At the PET-OMat-S+D3(BJ) (machine-learned potential) level, rhombohedral Al$_2$NP [R3m, #160] (-2.4% biaxial strain in the (0001) plane) shows a V/N of 14 Å³/atom.
According to PBEsol, rhombohedral Ni$_4$GeSi$_3$ [R3, #146] has a V/N of 12 Å³/atom.
At the r2SCAN level, orthorhombic In$_4$B$_4$As$_3$Bi$_5$ [Pmm2, #25] (remark: doubtful: it relaxed to a cell whose proportions differ from the given one's by over 8%) shows a V/N of 26 Å³/atom.
According to SevenNet-l3i5+D3(BJ) (machine-learned potential), monoclinic ZnMgO$_2$ [C2/c, #15] has a V/N of 10 Å³/atom.
According to PBE, tetragonal Sn$_2$Zr$_3$Ca$_3$C$_2$ [P$\bar{4}$m2, #115] has a V/N of 21 Å³/atom.
According to PBEsol, α-nickel sulphide (-1% biaxial strain in the (0001) plane) has a V/N of 13 Å³/atom. In the lab, unstrained NiS (P63/mmc) shows a volume of 13.71 Å³/atom (300 K, diffraction).
According to MACE-MPA-0 (machine-learned potential), rhombohedral AlGaInScO$_6$ [R3, #146] (-1.5% biaxial strain in the (0001) plane) has a V/N of 11 Å³/atom.
At the PBEsol level, HfZrSe4 [R-3m] shows a V/N of 21 Å³/atom.